Computed values

* trigonal silver aluminum gallium sulfide Ag3AlGa2S6 (No. 159): r²SCAN V/N 19 Å³ per atom
* rhombohedral Pb4SSe2Te (No. 160): r²SCAN+rVV10+SOC V/N 29 Å³ per atom
* chrysene (C18H12): r²SCAN+D3(BJ) V/N 9 Å³ per atom; vs experimental value: volume = 9.49 Å³/atom (125 K, diffraction)
* Ni2Cu7Sn3 (P3m1), at 20 GPa: PBEsol V/N 12 Å³ per atom
* rhombohedral bismuth nickel gallium oxide BiNi2GaO6 (No. 146), (11-20)-plane biaxial strain: -1.2%: HSE06 V/N 10 Å³ per atom
* orthorhombic Ni3Cu3Ga2 intermetallic (No. 47), (010)-plane biaxial strain: -3%: r²SCAN V/N 11 Å³ per atom
* rhombohedral Fe2Co2Ga intermetallic (No. 166): PBEsol V/N 11 Å³ per atom
* monoclinic FeNi4Cu2 intermetallic (No. 12): PET-OMat-S (machine-learned potential) V/N 11 Å³ per atom
* Ta2Pt (I4/mmm): r²SCAN V/N 17 Å³ per atom
* orthorhombic lead zinc sulfide Pb3ZnS4 (No. 31): PET-MAD-S 1.6 (machine-learned potential) V/N 25 Å³ per atom
* tetragonal VNi2 intermetallic (No. 139): PBEsol V/N 11 Å³ per atom; vs experimental value: VNi2 (Immm): volume = 11.57 Å³/atom (diffraction)
* cubic TiTa2Mo intermetallic (No. 225): PBEsol V/N 17 Å³ per atom
* trigonal Ga5AlN5As (No. 156), at a pressure of 6 GPa: rev-vdW-DF2 V/N 13 Å³ per atom
* tetragonal VFe intermetallic (No. 123): PBEsol V/N 12 Å³ per atom; vs experimental value: VFe (Pm-3m): volume = 12.32 Å³/atom (diffraction)
* CaOF (C2/m), +1.2% biaxial strain in the (001) plane: HSE06 V/N 13 Å³ per atom
* tetragonal Ga8As7Sb (No. 121): r²SCAN V/N 23 Å³ per atom